Calculations on TlAgSe2 (space group I-4m2, tetragonal) (same cell size and shape as AgTlTe2) with r2SCAN yield a computed band gap E_g of 0.0 eV. Experimentally, unstrained TlAgSe2 (phase not stated) has a band gap of 0.7 eV. With r2SCAN, we obtain for ordered Ca0.5Sr0.5O2 (space group I422, tetragonal) (uniaxially strained by +1.5% along [001]) an atomic volume of 13 A^3/atom. With optB88-vdW, we obtain for Sn2TaS4Se2 (space group P-3m1, trigonal) a computed band gap E_g of 0.0 eV. With PET-OMAD-S+D3(BJ) (machine-learned potential), we obtain for ordered GaSe0.125S0.875 (space group P3m1, trigonal) an enthalpy of formation of -0.7 eV per atom. Calculations on TaBiBa2O6 (space group R-3, rhombohedral) (uniaxially strained by -1% along [0001]) with PBEsol yield a m_e* of 0.48 m0. With PBE, we obtain for MoNbAs4 (space group Cm, monoclinic) (uniaxially strained by -1.2% along [010]) a density of states N(E) averaged over approximately E_F ± 0.2 eV of 0.463 states/eV per atom, a total energy per atom referenced to zero strain of 1.297 meV atom⁻¹ and a σ (uniaxial, tension positive) of -1.916 GPa. Calculations on Sc2Ti2O7 (space group C2/m) (+0.75% biaxial strain in the (010) plane) with rigid-ion Morse (force field) yield an atomic volume of 13 A^3/atom. With PBE, we obtain for Zr3TiN4 (space group Pm-3m) a D_calc of 6.795 g/cm3, a nearest-neighbor distance averaged over all atoms of 2.259 Å, a lattice constant a of 4.519 Å and an average distance from the Zr site to its 6 nearest neighbors of 2.259 Å. With revTPSS, we obtain for In8AuCuMn2 (space group P422, tetragonal) a total magnetic moment per atom of 0.0 μB/atom. With PBEsol, we obtain for KO3Cl phase II (space group R3m, rhombohedral) an atomic volume of 16 A^3/atom. Measurements on KO3Cl (P21/m) find a volume of 17.05 Å³/atom (diffraction). With MACE-MPA-0+D3(BJ) (machine-learned potential), we obtain for Ta2O5 (space group C2/m, monoclinic) (starting from the C2 structure) an enthalpy of formation of -3.0 eV per atom. When Ta2O5 (β, orthorhombic) is measured, the formation enthalpy is -2047.3 kJ/mol. Calculations on GaInZn3O6 (space group R3m, rhombohedral) ([0001] axis strained by +3%, remaining dimensions unchanged) with PBE yield a m_e* of 0.15 m0. When unstrained GaInZn3O6 (R-3m) is measured, the electron mass is 0.2 m_e (Seebeck coefficient against carrier density). With GFN1-xTB (tight binding), we obtain for Si2CGe (space group Cm) (-1.5% biaxial strain in the (001) plane) a density of states N(E) averaged over approximately E_F ± 0.2 eV of 0.334 states/eV per atom, a total energy per atom referenced to zero strain of 2.762 meV atom⁻¹ and a direction-averaged in-plane stress σ_ip (positive for tension) of -1.740 GPa. With revPBE, we obtain for Sn4Ge3Si5 (space group Cm, monoclinic) a density of states N(E) averaged over approximately E_F ± 0.4 eV of 0.060 states/eV per atom. With r2SCAN, we obtain for MoBaS4 (space group I41/a, tetragonal) ([001] axis strained by -3%, remaining dimensions unchanged) a m_e* of 1.24 m0. With AM05, we obtain for WZ InAs a bulk modulus of 53 GPa. Experimentally, InAs (phase not stated) has a bulk modulus of 57.9 GPa (293 K, from single-crystal elastic constants).